{"formula": "TlReS4", "sg": "I41/amd", "xc": "DFT (PBEsol)", "directional harmonic mean hole mass ⟨1/m_h*⟩⁻¹ [m₀]": 0.769}
{"formula": "CrMoN2", "sg": "Pmm2", "case": "(001) biaxial strain, ε = -0.5%", "xc": "DFT (PBEsol)", "maximum distance from N to its first-shell neighbors [Å]": 2.112, "strain along the (001) plane normal [%]": 0.308}
{"formula": "BaEu2Ir4Si16", "sg": "I4/mmm", "xc": "PBE+U", "lattice parameter a [Å]": 6.183, "unit-cell parameter c [Å]": 22.17}
{"formula": "β-quartz germanium(IV) oxide", "xc": "DFT (PBE)", "V/N [Å³/atom]": 16.9, "expt.": "GeO2 (P42/mnm): volume 9.23 Å³/atom (diffraction)"}
{"formula": "AlNbCSi", "sg": "R3m", "xc": "r2SCAN meta-GGA", "DOS within ~0.2 eV of E_F [states/eV per atom]": 0.265, "mean magnitude of the group velocity on the Fermi surface [10⁵ m/s]": 6.132}
{"formula": "Sn2GeSi", "sg": "P-4m2", "xc": "PW91", "V/N [Å³/atom]": 29.1}
{"formula": "Lu2Y3V2O12", "sg": "C2/m", "xc": "PBE+U", "largest on-site spin moment [μB]": 0.560}
{"formula": "Hf2ZrSe6", "sg": "Immm", "xc": "DFT (PBEsol)", "DOS within ~0.2 eV of E_F [states/eV per atom]": 0.352}
{"formula": "BaCdAs2O7", "sg": "P-1", "case": "(001) in-plane biaxial strain of +3%, no out-of-plane cell relaxation", "xc": "DFT (PBE)", "computed E_gap [eV]": 2.56}
{"formula": "ZrTi", "sg": "Pm-3m", "xc": "DFT (PBE)", "density ρ [g cm⁻³]": 5.789, "average nearest-neighbor distance [Å]": 2.959, "lattice parameter a [Å]": 3.417, "average distance from the Ti site to its 8 nearest neighbors [Å]": 2.959}
{"formula": "CoAl2", "sg": "Cmmm", "case": "at 5 GPa", "xc": "DFT (PBE)", "V/N [Å³/atom]": 12.5}
{"formula": "alpha-germanium(II) telluride", "sg": "R3m", "xc": "AM05", "computed minimum direct band gap [eV]": 0.555}
{"formula": "Hf2TiNbO8", "sg": "P2", "xc": "DFT (PBEsol)", "V/N [Å³/atom]": 13.0}
{"formula": "TiIrO4", "sg": "Pmmm", "xc": "DFT-LDA", "DOS within ~0.4 eV of E_F [states/eV per atom]": 0.264}
{"formula": "BeGeP2", "sg": "P3m1", "case": "on the lattice of BeGeAs2", "xc": "HSE06 hybrid DFT", "computed minimum direct band gap [eV]": 0.556}
{"formula": "4H-carborundum", "case": "(0001) biaxial strain, ε = -1%", "xc": "GFN1-xTB (tight binding)", "strain energy E_s [meV/atom]": 3.530, "avg. in-plane stress (+ = tension) [GPa]": -5.087}
{"formula": "Sc4InB2N7", "sg": "Cm", "case": "(001) biaxial strain, ε = -0.5%", "xc": "DFT (PBE)", "V/N [Å³/atom]": 11.8}
{"formula": "Cd2SnGeO6", "sg": "R3", "case": "on the lattice of Zn2SnGeO6", "xc": "DFT (PBEsol)", "average nearest-neighbor distance [Å]": 1.921, "average distance from the Cd site to its 3 nearest neighbors [Å]": 2.114}
{"formula": "Co2FeZn", "sg": "P4/mmm", "xc": "MACE-MPA-0 (machine-learned potential)", "arithmetic mean of the Voigt and Reuss shear moduli [GPa]": 85.18, "Young's modulus (Voigt–Reuss–Hill average) [GPa]": 218.7, "single-crystal elastic constant C11 [GPa]": 243.9, "single-crystal elastic constant C12 [GPa]": 143.4, "single-crystal elastic constant C13 [GPa]": 132.9, "single-crystal elastic constant C33 [GPa]": 216.6}
{"formula": "TaNbCN", "sg": "P3m1", "xc": "DFT (PBEsol)", "E_f [eV atom⁻¹]": -0.40}
{"formula": "Co4AlSi", "sg": "P-6m2", "xc": "DFT (PBE)", "DOS within ~0.2 eV of E_F [states/eV per atom]": 1.546, "spin polarization near E_F [%]": -47.03, "largest on-site spin moment [μB]": 0.775}
{"formula": "Pb2HfTiO6", "sg": "R3m", "xc": "PBEsol+U", "remark": "doubtful", "average electron effective mass [m₀]": 0.35}
{"formula": "PbHgSe2", "sg": "P-6m2", "xc": "r²SCAN+rVV10", "remark": "doubtful: it includes the strain energy of another functional's geometry", "E_f [eV atom⁻¹]": -0.19}
{"formula": "CoMnAs2", "sg": "Pmn21", "case": "pressurized to 16 GPa", "xc": "DFT-LDA", "computed E_gap [eV]": 0.00}
{"formula": "rutile tin(IV) oxide", "xc": "B3LYP", "computed E_gap [eV]": 3.07, "expt.": "band gap 3.5 eV (approximate)"}
{"formula": "Ta2Nb2VN5", "sg": "Imm2", "case": "at 2 GPa", "xc": "DFT (PBEsol)", "DOS within ~0.2 eV of E_F [states/eV per atom]": 0.430}
{"formula": "In2Ga2NAs3", "sg": "R3m", "xc": "PET-OMat-S (machine-learned potential)", "lowest Γ-point phonon frequency excluding acoustic modes (imaginary reported as negative) [1/cm]": 37.84}
{"formula": "TiVO4", "sg": "Cmmm", "case": "-1% uniaxial strain along [001]", "xc": "DFT (PBE)", "DOS within ~0.2 eV of E_F [states/eV per atom]": 0.438, "spin polarization near E_F [%]": 99.61, "largest on-site spin moment [μB]": 1.081}
{"formula": "cubic monostrontium ruthenate", "sg": "Pm-3m", "xc": "MS2", "remark": "doubtful", "net magnetization [μ_B/atom]": 0.40, "expt.": "SrRuO3 (perovskite): saturation moment per atom 0.32 μB (approximate, ground state)"}
{"formula": "ferrous aluminate spinel", "case": "under uniaxial strain of +2% in the [110] direction, other dimensions fixed", "xc": "DFT (PBE)", "net magnetization [μ_B/atom]": 0.00}
{"formula": "aluminium arsenide", "xc": "DFT (PBEsol)", "average high-frequency dielectric constant": 9.569, "expt.": "electronic permittivity 8.16 (zincblende)"}
{"formula": "B3NPAs", "sg": "P3m1", "xc": "DFT (PBEsol)", "single-crystal elastic constant C33 [GPa]": 493.7, "single-crystal elastic constant C44 [GPa]": 133.0, "ν (Hill average)": 0.251, "theoretical Vickers hardness (H_v, empirical model) [GPa]": 16.39, "polycrystalline P-wave velocity [km/s]": 8.959, "isotropic aggregate V_S [km/s]": 5.164}